Simulation summary

At the LAK level, ZrSiO4 (I41/amd) (remark: doubtful: it includes the strain energy of another functional's geometry) shows a formation enthalpy of -3.48 eV atom⁻¹. In the lab, ZrSiO4 (I41/amd) shows a formation enthalpy of -2024 kJ/mol (298 K, NIST-JANAF thermochemical tables).